DFT results

PBEsol predicts that AlBN₂ (Pca2₁, No. 29) (biaxially strained by +1.5% in the (001) plane) has a theoretical Eg (direct) of 4.033 eV.
r²SCANh predicts that Mg2BeCd3Te6 (P3m1) has a theoretical Eg (direct) of 2.134 eV.
HSE06 predicts that BiCa₂CdSb (Cmc2₁, No. 36) has a theoretical Eg (direct) of 0.651 eV.
HSE06 gives InGaB4As6 (Cm) (-3% uniaxial strain along [001]) a theoretical Eg (direct) of 0.952 eV, an E(ε) − E(0) of 10.69 meV atom⁻¹ and a σ (uniaxial, tension positive) of -6.642 GPa.
HSE06 predicts that BiO₆Sr₂Ta (Fm3̄m, No. 225) has a theoretical Eg (direct) of 3.325 eV.
M05-2X predicts that BCuSSe (Cc, No. 9) (4 GPa) has a theoretical Eg (direct) of 4.729 eV.
TASK gives ordered Hg₀.₂₅Cd₀.₇₅S₀.₈₇₅Se₀.₁₂₅ (P3m1, No. 156) (at the lattice parameters of Pb₂Cd₆S₇Se) a theoretical Eg (direct) of 1.238 eV.
HSE06 predicts that Sr3Ga3Ge2TaO14 (P321) (+3% biaxial strain in the (0001) plane, other dimensions held) has a theoretical Eg (direct) of 5.149 eV and an avg. in-plane stress (+ = tension) of 5.656 GPa.
HSE06 predicts that CsInSe₃ (Cc, No. 9) has a theoretical Eg (direct) of 2.668 eV.
HSE06+D3 gives ZnIn₂Se₄ (zinc indium selenide) (R3m, No. 160) a theoretical Eg (direct) of 0.814 eV. Experiment gives ZnIn2Se4 (alloy, I-42m) a smallest direct gap of 1.82 eV.
PBE0 predicts that ordered ZnS₀.₆Se₀.₄ (Cm, No. 8) has a theoretical Eg (direct) of 3.560 eV.
M06-2X predicts that Ag₂S₃Si (P2₁/c, No. 14) has a theoretical Eg (direct) of 5.463 eV.